Simulation summary

crystal	symmetry	theory	B_0 [GPa]	lab value
trigonal Ni2Co2Li	P-3m1	r2SCAN	137	-
monoclinic GaScLa2O6	P2_1/c	r2SCAN	174	-
CdI2-type titanium ditelluride	-	r²SCAN+D4	27	bulk modulus 28.6 GPa (1T, CdI2-type trigonal, powder, high-pressure synchrotron XRD)
trigonal Bi4Sn2Pt3Rh3	P-3m1	r²SCAN+rVV10	136	-
Li2SiO3	Cmc21	r2SCAN	82	-
rhombohedral SrSiB2O6	R-3	r²SCAN+rVV10	147	-
orthorhombic Zr14CsS12	Cmmm	r2SCAN	76	-
orthorhombic MoN (molybdenum mononitride)	Pnma	r2SCAN	350	MoN (hexagonal delta, P63mc): bulk modulus 335 GPa (powder, synchrotron XRD in diamond-anvil cell)
tetragonal ZnHfGe	I4/mmm	r2SCAN	123	-
ZrSiSe	P4/nmm	PBEsol	118	bulk modulus 80 GPa (tetragonal P4/nmm, 298 K, Birch-Murnaghan fit, B0' = 16, high-pressure synchrotron XRD)
hexagonal GaCo3Lu2	P6_3/mmc	r2SCAN	115	-
orthorhombic Ta2LaO5N	Pnma	r2SCAN	177	-